DFT results

At the DFT-PBE level, EuB6 (Pm-3m) shows a unit-cell parameter a of 4.155 Å. Experimentally, it has a = 4.178 Å (cubic, CsCl type).

At the r2SCANh level, inverse Heusler Fe2CoSi (F-43m) shows an average volume per atom of 10.9 Å3/atom.

At the vdW-DF-cx level, cubic GaV4Se8 shows a unit-cell parameter a of 10.094 Å. In the lab, it shows a = 10.141 Å (cubic lacunar spinel, powder, 300 K, x-ray diffraction).

At the B3LYP level, lanthanum sulfide (La2S3) (Pnma) shows a calculated smallest direct band-gap energy Eg,dir of 2.38 eV. Experiment gives La2S3 (γ, Th3P4-defect structure, I-43d) an optical gap of 2.8 eV.

At the PBE+D3 level, magnesium bromide (MgBr2) (P-3m1) shows an average volume per atom of 26.4 Å3/atom.

According to rev-vdW-DF2, Pb2V2O5(SeO3)2 (P-1) has a unit-cell parameter a of 6.851 Å, a lattice parameter b of 7.193 Å, a lattice parameter c of 9.867 Å, an angle between the b and c axes of 96.75 deg, a crystallographic angle β of 93.02 deg and an angle between the a and b axes of 95.37 deg.

At the revTPSS level, zinc-blende ZnS (F-43m) shows an average volume per atom of 19.8 Å3/atom. In the lab, it shows a volume of 19.78 Å³/atom (diffraction).

At the PBE0 level, lithium triniobate (LiNb3O8) (P2_1/c) shows an average volume per atom of 11.4 Å3/atom. In experiments on it, the volume is 11.40 Å³/atom (diffraction).

At the DFT-HSE06 level, Ba2CuTeO6 (C2/m) (on the r2SCAN structure) shows a calculated E_gap of 3.50 eV.

According to DFT-r2SCAN, NASICON-type RbTi2(PO4)3 has an average volume per atom of 13.2 Å3/atom. As measured, it has a volume of 12.97 Å³/atom (295 K, diffraction).

At the DFT (LDA) level, cerium vanadate (CeVO4) (I4_1/amd) shows a C33 of 326 GPa, a C44 of 39.9 GPa and a C66 of 11.8 GPa.

According to HSE06+D3, Al2W3O12 (Pbcn) (remark: D3 may have made this false) has an average volume per atom of 15.1 Å3/atom.

According to r2SCAN0, BaCrO4 (Pnma) (on the r2SCAN structure) has a calculated E_gap of 5.40 eV. In experiments on it, the band gap is 2.63 eV.

According to DFT (LDA), bixbyite indium oxide has a unit-cell parameter a of 10.061 Å. In the lab, In2O3 (Ia-3) shows a = 10.117 Å (C-rare earth, 298 K).

According to revPBE+D3, Ta4AlC3 MAX phase has an enthalpy of formation of -0.57 eV per atom.

According to vdW-DF3-opt2, monoclinic nickel diphosphide (C2/c) has a unit-cell parameter a of 6.404 Å, a lattice parameter b of 5.606 Å, a lattice parameter c of 5.617 Å and a crystallographic angle β of 119.59 deg. Experiment gives it a = 6.374, b = 5.616, c = 5.629 Å (single crystal, 100 K, single-crystal X-ray diffraction, on the paper's own axes).